Calculated properties

* MnAl3Sb3Se (R3m): HSE06 computed least direct gap 0.99 eV, density 4.21 g/cm³, energy above competing phases 22 meV/atom
* K2V3O8 fresnoite: HSE06 computed least direct gap 3.13 eV, density 2.80 g/cm³, energy above competing phases -27 meV/atom [experiment: optical gap = 0.5 eV (in the basal plane, ab-plane reflectance with Kramers-Kronig analysis)]
* beta-PbO2 (P42/mnm): HSE06 computed least direct gap 0.39 eV, density 9.55 g/cm³, energy above competing phases 6 meV/atom [experiment: density = 9.375 g/cm³ (β, single crystal)]
* W2Si2AsP5 (P3m1): HSE06 computed least direct gap 0.89 eV
* BiInO3 (Pnma): HSEsol computed least direct gap 3.82 eV, computed band gap with spin-orbit coupling 3.39 eV, density 9.28 g/cm³, energy above competing phases 44 meV/atom
* rhombohedral CsPaO3 (R-3): HSE06 computed least direct gap 5.57 eV, computed band gap with spin-orbit coupling 5.26 eV, density 6.23 g/cm³, energy above competing phases 18 meV/atom
* monoclinic LaY7O12 (C2/c): HSE06 computed least direct gap 5.64 eV, computed band gap with spin-orbit coupling 5.58 eV, density 5.20 g/cm³, energy above competing phases 13 meV/atom
* tetragonal SrMg2Al2N4 (P4/m): HSE06 computed least direct gap 3.95 eV, density 3.71 g/cm³, energy above competing phases -38 meV/atom
* orthorhombic LaDyTi2O5S2 (Cmmm): HSE06 (remark: 4f levels left out) computed least direct gap 1.95 eV, computed band gap with spin-orbit coupling 1.87 eV
* La2Si2As2P3H (P21): HSE06 computed least direct gap 1.04 eV
* stannite Cu2CdSnS4 (I-42m): HSE06 computed least direct gap 1.09 eV [experiment: band gap = 1.38 eV]
* tetragonal KNaCuAsO4 (I-4): r²SCAN+rVV10 computed least direct gap 0.69 eV
* monoclinic ScGaTi2NbSbO12 (Cm): HSE06 computed least direct gap 4.04 eV
* monoclinic Cs2CuVO5 (P21/m): r²SCANh computed least direct gap 1.64 eV, computed band gap with spin-orbit coupling 1.62 eV, density 4.22 g/cm³, energy above competing phases 74 meV/atom
* orthorhombic thionyl fluoride (SOF2) (Pmn21): HSE06+D3 computed least direct gap 7.30 eV, density 2.07 g/cm³, energy above competing phases -25 meV/atom
* LuBi3O6 (P2/c): HSE06 computed least direct gap 2.42 eV
* tetragonal AgMoIO6 (P-421m): r²SCAN+rVV10 computed least direct gap 2.32 eV
* cyanospinel potassium zinc cyanide: HSE06 computed least direct gap 7.89 eV
* trigonal Ac2O2S (P-3m1): HSE06 computed least direct gap 4.23 eV
* rhombohedral ScGeSe3 (R-3): r2SCAN computed least direct gap 1.54 eV, computed band gap with spin-orbit coupling 1.30 eV
* triclinic Ba3Al6Ge2O16 (P1): HSE06 computed least direct gap 5.58 eV, computed band gap with spin-orbit coupling 5.45 eV
* BePt4S5 (P-4m2): HSE06 computed least direct gap 1.83 eV
* monoclinic strontium metatantalate (SrTa2O6) (C2/m): HSE06 computed least direct gap 5.83 eV, computed band gap with spin-orbit coupling 5.82 eV, density 6.83 g/cm³, energy above competing phases 38 meV/atom [experiment: SrTa2O6 (Pnma): band gap = 4.4 eV (powder, diffuse-reflection absorption spectroscopy); SrTa2O6 (orthorhombic, Pnma): band gap = 4.4 eV]
* orthorhombic NbVO5 (Pnma): r²SCAN+U computed least direct gap 3.07 eV, computed band gap with spin-orbit coupling 2.90 eV